[hybrid DFT (HSE06)] Zn2Au2LaMg [C2/m]: cell volume per atom = 20.8 Å3/atom
[DFT (r2SCAN)] MgBa8 [I4/mmm]: cell volume per atom = 58.8 Å3/atom
[PET-OMat-S (machine-learned potential)] Mn7P4 [P-6m2]: cell volume per atom = 11.9 Å3/atom
[rSCAN] A15 Nb3Al [Pm-3n]: cell volume per atom = 17.3 Å3/atom
[DFT-PBEsol] GaFe2Ti3 [P4/mmm]: cell volume per atom = 13.4 Å3/atom
[r2SCAN+D3(BJ)] In2Ca2S5 [P-3m1]: cell volume per atom = 24.9 Å3/atom
[SevenNet-l3i5 (machine-learned potential)] D024 Pd3Zr: cell volume per atom = 16.5 Å3/atom [measured: volume 15.74 Å³/atom (diffraction)]
[DFT-PBEsol] B6P [R-3m]: cell volume per atom = 8.7 Å3/atom